Crystal, Symmetry, Case, Functional, Remark, Result, expt.
tetragonal In3 Sc5, I4/mmm, -, PBEsol, -, formation energy from the elements -0.39 eV per atom, -
orthorhombic ordered W0.5Mo0.5S2, Amm2, -, r2SCAN+rVV10, -, computed smallest direct gap 1.765 eV, "W0.5Mo0.5S2 (alloy, 2H, P63/mmc): smallest direct gap 1.94 eV (80 K, reflectance spectroscopy)"
Ti3Mo4, I4/mmm, -, PBEsol, -, elastic tensor component C33 270.3 GPa; elastic tensor component C44 64.64 GPa; Poisson's ratio ν_H in the Hill approximation 0.315; v_L (polycrystal) 6.015 km/s; transverse wave speed c_T in a polycrystalline solid 3.128 km/s; Debye temperature from elastic wave velocities 417.6 K, -
rhombohedral Al2 Mg3 S6, R3, -, r²SCAN, -, harmonic mean of the directional hole effective masses 2.119 m₀; Voigt–Reuss–Hill shear modulus 20.89 GPa; E_VRH 54.06 GPa; elastic tensor component C11 69.00 GPa; elastic tensor component C12 28.51 GPa, -
rhombohedral Ca1 Cd1 O6 Se1 Zn1, R3, on the lattice of CaZnCdTeO6, HSE06, -, mean NN distance 1.947 Å; Se-site bond length averaged over the 6 nearest neighbours 1.828 Å, -
monoclinic Ag2 Pt1 Sn4, C2/m, -, PBEsol, -, Debye temperature from elastic wave velocities 207.7 K, -
rhombohedral As2 Cd1 Na4, R-3m, +2.4% biaxial strain in the (0001) plane, GLLB-SC, -, m_e* 0.21 m₀, -
orthorhombic Ba1 O12 Sr3 Ti4, Amm2, -, r²SCAN, doubtful, harmonic mean of the directional hole effective masses 1.192 m₀, -
Rb2GeSb2, Ibam, on the lattice of Rb2SnSb2, DD-RSH-CAM, -, computed E_gap 1.24 eV, -
cubic AgBC4N4 (silver tetracyanoborate), P-43m, "+1.6% uniaxial strain along [001], other dimensions held", r²SCAN, doubtful, harmonic mean of the directional hole effective masses 4.781 m₀, -
Ti2F3Br3, Amm2, -, HSE06+D3(BJ), doubtful: it includes the strain energy of another functional's geometry, formation energy from the elements -2.35 eV per atom, -
orthorhombic In1 Mg1 Ru1, Amm2, -, r²SCAN, -, cell volume per atom 17.0 Å3/atom, -
rhombohedral As1 Ca1 H1 Zn1, R-3m, -, HSE06, -, computed smallest direct gap 2.668 eV, -
rhombohedral Au2 Ga1 Rh1 Sc4, R-3m, at 4.5 GPa, r²SCAN, -, cell volume per atom 18.0 Å3/atom, -
rhombohedral Co3 Mg2 Ti2, R3m, -, r²SCAN, -, electronic DOS in a window of about ±0.2 eV centered on the Fermi energy 0.585 states/eV per atom; degree of spin polarisation around E_F 1.77 %; maximum atom-resolved spin moment 1.629 Bohr magnetons, -
Fe12Ga2SiGe, I4/mmm, spins ferromagnetic, optPBE-vdW, doubtful: it includes the strain energy of another functional's geometry, formation energy from the elements -0.12 eV per atom, -
hexagonal CdO (cadmium oxide), P6_3mc, -, HSE06, -, cell volume per atom 16.5 Å3/atom, CdO (Fm-3m): volume 12.95 Å³/atom (diffraction)
Sc5Ge3, P63/mcm, -, PET-OMAD-S (machine-learned potential), -, cell volume per atom 19.5 Å3/atom, -
MnP-type zirconium monotelluride, -, at 2 GPa, LDA, -, computed E_gap 0.00 eV, -
MnTiF6, P-1, -, HSE06, -, maximum atom-resolved spin moment 4.430 Bohr magnetons, -
monoclinic C14H8Se2, P2_1/c, +2% biaxial strain in the (100) plane, HSE06+D3(BJ), -, cell volume per atom 11.8 Å3/atom, "unstrained C14H8Se2 (P21/c): volume 12.07 Å³/atom (298 K, diffraction)"
B2 calcium telluride, -, -, HSE06, -, unit-cell edge length a 3.917 Å; ρ_calc 4.634 g/cm³; mean NN distance 3.392 Å; min. Te–1NN distance 3.392 Å; maximum distance from Te to its first-shell neighbors 3.392 Å, "CaTe (B1, Fm-3m): density 4.33 g/cm³"
TeAsCl, P3m1, -, PBEsol+D3, -, computed E_gap 0.95 eV, -
Cs2CaCd2S4, C2/m, -, r²SCAN, -, computed smallest direct gap 2.462 eV, -